We ran PBEsol on ZrPdSi3 [P2/m] and found that its Debye temperature from elastic wave velocities is 449.0 K.

We ran PBEsol on CaAgSb [P-6m2] and found that its electronic DOS in a window of about ±0.2 eV centered on the Fermi energy is 0.185 states/eV per atom.

When Ga3In4As4Sb3 [R3m] (at a pressure of 6 GPa) is calculated with optPBE-vdW (remark: doubtful: the gap is so narrow that the bands may be crossed or inverted), the calculated band-gap energy is 0.10 eV.

We ran r2SCAN on AgCuCdSiSe4 [I-4] and found that its minimum optical phonon frequency ω_min at the Γ point (imaginary modes negative) is 35.36 cm⁻¹.

When LuHI2 [P63/mmc] is calculated with HSE12s, the calculated E_g^dir is 4.079 eV and the harmonic mean of the directional hole effective masses is 1.175 mₑ.

We ran SG4 on Hf3Sc3CoSb2 [P-62m] (remark: without LO-TO splitting) and found that its highest optical phonon frequency at Γ is 230 cm⁻¹.

When V3NP [I4/mcm] (using the Cr3NP cell parameters) is calculated with HSE06, the electronic DOS in a window of about ±0.2 eV centered on the Fermi energy is 0.519 states/eV per atom.

When K2GeClBr5 [I4mm] is calculated with HSE06, the volume per atom is 31.6 A^3/atom.

We ran PET-OMat-S (machine-learned potential) on FePbTeO6 [P312] (remark: doubtful: it relaxed to a cell whose proportions differ from the given one's by over 8%; without LO-TO splitting) and found that its highest optical phonon frequency at Γ is 615 cm⁻¹.

When Cu6GeWSe8 [F-43m] is calculated with PBEsol, the volume per atom is 21.2 A^3/atom.

When ScGe2SbTe5 [P3m1] is calculated with r2SCAN+rVV10, the unit cell dimension a is 4.204 Å, the cell parameter along the c axis is 17.10 Å, the density is 6.029 g/cm³, the average nearest-neighbor distance is 2.922 Å, the shortest center-to-vertex distance in the Sc coordination polyhedron is 2.877 Å and the d_max from Sc to its first coordination shell is 3.028 Å.

When Ga2PN [Pmc21] is calculated with DD-r2SCANH, the calculated E_g^dir is 1.236 eV.

When In9SnBi2 [P4/mmm] is calculated with PET-MAD-S 1.6 (machine-learned potential), the ΔE_f is 0.04 eV atom⁻¹.

We ran r2SCAN on V2AlC MAX phase [P63/mmc] (-1.6% biaxial strain in the (11-20) plane) and found that its electronic DOS in a window of about ±0.2 eV centered on the Fermi energy is 0.522 states/eV per atom, its strain energy is 7.737 meV atom⁻¹ and its mean biaxial stress (tension positive) is -6.574 GPa.

When C7H4Br2O [P21/m] ((010) in-plane biaxial strain of -1.5%) is calculated with r2SCAN+D3(BJ), the volume per atom is 12.4 A^3/atom. In the lab, unstrained C7H4Br2O (P21/m) shows a volume of 12.96 Å³/atom (123 K, diffraction).

When Fe3Co3Pd2 [P4mm] is calculated with PBEsol (remark: doubtful), the MCA energy (positive for easy-axis anisotropy) is 0.035 meV atom⁻¹ and the MAE per unit volume (positive for easy-axis anisotropy) is 0.467 MJ/m³.